DFT results

compound & space group & case & theory & remark & calculated band gap [eV] & measured \\
\hline
cubic lead scandium bismuth oxide (Pb2ScBiO6) & Fm-3m, #225 & - & DFT-HSE06 & - & 3.58 & - \\
coesite (O2Si) & - & uniaxially strained by -0.8% along [001] & DFT-HSE06 & doubtful: a label or description may not fit the structure that was computed & 7.71 & unstrained O2Si (quartz, P3121): band gap = 9.0 eV (approximate) \\
Al2SeS & Cm & - & DD-r2SCANH & - & 2.70 & - \\
cubic cesium sodium iridium oxide (Cs2NaIrO6) & Fm-3m, #225 & - & SOGGA11-X & - & 3.19 & - \\
trigonal lithium hafnium chloride (LiHf2Cl6) & P-31m, #162 & under 1.5 GPa & DFT-HSE06 & - & 0.00 & - \\
triclinic Br2CuFeI2 & P1, #1 & - & SCAN0 & - & 2.92 & - \\
tetragonal intermetallic ZrMn2Pd9 & P4/mmm, #123 & uniaxially strained by -1.2% along [100] & DFT-r2SCAN & - & 0.00 & - \\
monoclinic Cu2S3Si & - & under 10 GPa & DFT-PBEsol & - & 1.41 & Cu2S3Si (Cc) at ambient pressure: band gap = 2.56 eV (powder) \\
tetragonal ordered Hg0.2Mg0.8S & I-4, #82 & uniaxially strained by +1.5% along [110] & HSE12 & - & 3.74 & - \\
monoclinic intermetallic LaPtAl & C2/m, #12 & at the lattice parameters of LaNiAl & DFT-r2SCAN & - & 0.00 & - \\
tetragonal cobalt aluminum silicide (Co5AlSi4) & P4/mmm, #123 & - & DFT-PBEsol & - & 0.00 & - \\
SnSi2O6 & C222 & at 5 GPa & DFT-PBEsol & - & 3.38 & - \\
MgO & I4/m & - & r2SCANh & - & 4.66 & MgO (phase not stated): band gap = 7.8 eV (bulk value, approximate) \\
orthorhombic tin bromide (SnBr2) & Pnma, #62 & - & GW (G₀W₀@r2SCAN) & - & 3.59 & band gap = 3.4 eV (powder, 300 K, diffuse reflectance) \\
monoclinic intermetallic AlTi & C2/m, #12 & - & DFT-r2SCAN & - & 0.00 & AlTi (P4/mmm): band gap = 0 eV (metallic, no gap) \\
Ca2PbO4 & I4/mmm & - & DD-RSH-CAM & - & 3.79 & Ca2PbO4 (orthorhombic, Pbam): band gap = 2.94 eV (powder) \\